Simulation summary

According to GW (G0W0@r2SCAN), the (010) surface of NaHClBr (space group Cm) (8.8 Å film) (remark: doubtful) has a theoretical E_g^dir of 8.229 eV.
At the HSEsol level, the imiterite Ag2HgS2 (100) surface (11.6 Å slab) shows a theoretical E_g^dir of 1.673 eV.
According to PBEsol, the Cd2PbSe4Zn (010) surface (space group #8) (8.5 Å slab) has a theoretical E_g^dir of 1.414 eV.
According to HISS, a freestanding sheet of Mo2SeTe3 (space group #8) (2-layer slab) has a theoretical E_g^dir of 1.294 eV and a reciprocal of the direction-averaged inverse hole effective mass of 0.568 mₑ.
According to PBEsol, AsIn2P (space group #8) (remark: doubtful: the gap is so narrow that the bands may be crossed or inverted) has a theoretical E_g^dir of 0.059 eV.
At the HSE06 level, AlAs3Ga2 (space group #9) shows a theoretical E_g^dir of 1.718 eV.
According to HSE06, the Ge3Si (010) surface (space group #11) (11.8 Å thick hydrogen-passivated film) has a theoretical E_g^dir of 1.737 eV and a surface energy γ relative to the bulk crystal and gas-phase H2 of 0.245 J m⁻².
At the LDA level, a freestanding sheet of orange mercury(II) iodide (space group #141) (1L) shows a theoretical E_g^dir of 2.025 eV. In experiments on bulk HgI2 (red tetragonal, P42/nmc), the band gap is 2.1 eV (300 K).
At the HSE06+D3 level, a freestanding sheet of BiI2O2Y (space group #99) (3-layer slab) shows a theoretical E_g^dir of 2.498 eV.
At the HSE06 level, a freestanding sheet of CdPbS4Sn2 (space group #6) (1L) shows a theoretical E_g^dir of 1.028 eV.
According to rSCAN, the digallium pentatelluride (101) surface (space group #87) (10.3 Å slab) has a theoretical E_g^dir of 1.306 eV. Measurements on Ga2Te5 (I4/m) find a smallest direct gap of 1.36 eV (film, optical absorption corrected for scattering).
At the HSEsol level, the strontium hexafluorogermanate (11-20) surface (space group #166) (7.1 Å slab) shows a theoretical E_g^dir of 8.394 eV.
According to HSE12, a thin film exposing the (001) face of AlN2Sc (thickness ≈ 8 Å, indexed as {100} in the underlying cubic cell) has a theoretical E_g^dir of 2.285 eV.
At the HSE06 level, strontium zinc tungstate (space group #87) shows a theoretical E_g^dir of 4.807 eV.
At the HISS level, the iron tetraphosphide (010) surface (space group #20) (10.1 Å slab) shows a theoretical E_g^dir of 1.588 eV. Experiment gives bulk FeP4 (monoclinic, P21/c) a band gap of 0.32 eV (300 K, thermal gap, twice the resistivity activation energy, resistivity vs temperature).
At the HSE06 level, the zinc cyanamide (110) surface (space group #122) (15.5 Å slab) shows a theoretical E_g^dir of 4.772 eV.
According to HSE06, the CsS3Sn (110) surface (space group #2) (14.4 Å slab) has a theoretical E_g^dir of 3.019 eV. Experimentally, bulk CsS3Sn (triclinic, P-1) has a band gap of 2.44 eV.
According to GW (G0W0@HSE06), AlAsSSi (space group #156) has a theoretical E_g^dir of 3.227 eV.
At the HISS+SOC level, the Mg2N3Ta (010) surface (space group #12) (4.6 Å slab) shows a theoretical E_g^dir of 0.836 eV.
At the HSE06 level, the strontium orthostannate (110) surface (space group #64) (7.8 Å slab) shows a theoretical E_g^dir of 4.031 eV. As measured, bulk Sr2SnO4 (Cmce) has an optical gap of 4.6 eV (roughly, at an unstated temperature, by optical absorption).
According to PBEsol, the Ba2Se3 (010) surface (space group #36) (8.8 Å slab) has a theoretical E_g^dir of 1.415 eV.
At the HISS level, the KLiO2Zn (100) surface (space group #12) (9.3 Å slab) shows a theoretical E_g^dir of 3.406 eV.
According to HSE12s, the BiBr6CsGe (11-20) surface (space group #149) (3.6 Å slab) has a theoretical E_g^dir of 3.238 eV.
According to HISS, the (11-20) surface of MgO (space group P63mc) (4.9 Å film) has a theoretical E_g^dir of 4.965 eV. In the lab, bulk MgO (magnesia, Fm-3m) shows a band gap of 7.8 eV.
According to HISS+SOC, the (11-20) surface of CaLa2ZrO6 (space group R-3) (6.0 Å film) has a theoretical E_g^dir of 5.213 eV.
At the sX-LDA level, the ClHORb2 (100) surface (space group #11) (12.5 Å slab) shows a theoretical E_g^dir of 4.493 eV.
According to HSE06+D3, AlNaP2Se6 (space group #5) has a theoretical E_g^dir of 3.090 eV.
At the LDA level, the O4Sr5 (001) surface (space group #87) (10.4 Å slab) shows a theoretical E_g^dir of 0.442 eV.
According to PBEsol, the sodium hydrogen difluoride (001) surface (space group #58) (10.3 Å slab) has a theoretical E_g^dir of 6.668 eV.
At the HSEsol level, the Au2KRb (010) surface (space group #38) (4.7 Å slab) shows a theoretical E_g^dir of 0.432 eV.
At the HSE06 level, CaFHO (space group #31) shows a theoretical E_g^dir of 6.913 eV.
According to HSE06, the O3Sr2Zn (001) surface (space group #15) (11.8 Å slab) has a theoretical E_g^dir of 3.580 eV.